DFT results

## 1T-HfTe2 (P-3m1)
LAK results
cell volume per atom: 34.1 Å³/atom

## B1 strontium monosulfide
HSEsol results
cell volume per atom: 26.7 Å³/atom
expt.: volume 27.26 Å³/atom (diffraction)

## L12 FeNi3 (Pm-3m)
vdW-DF2 results
cell volume per atom: 12.0 Å³/atom
expt.: volume 11.14 Å³/atom (diffraction)

## farringtonite tribasic magnesium phosphate (P21/c)
HSE06 hybrid DFT results
cell volume per atom: 12.3 Å³/atom
expt.: volume 12.24 Å³/atom (296 K, diffraction)

## tetragonal trizinc diphosphide
B3LYP results
cell volume per atom: 19.8 Å³/atom
expt.: volume 18.59 Å³/atom (diffraction)

## CsB3O5 (caesium triborate) (P212121)
vdW-DF2 results
cell volume per atom: 14.3 Å³/atom
expt.: volume 13.49 Å³/atom (diffraction)

## L12 AuCu3
PBE+D3 results
cell volume per atom: 12.9 Å³/atom
expt.: volume 13.08 Å³/atom (diffraction)

## scheelite-type PbWO4 (I41/a)
B3LYP results
cell volume per atom: 15.8 Å³/atom
expt.: volume 14.91 Å³/atom (diffraction)